Simulation summary

At the r²SCAN level, A15 IrCr3 shows a volume per atom of 12.3 Å³ per atom. In experiments on it, the volume is 12.71 Å³/atom (diffraction).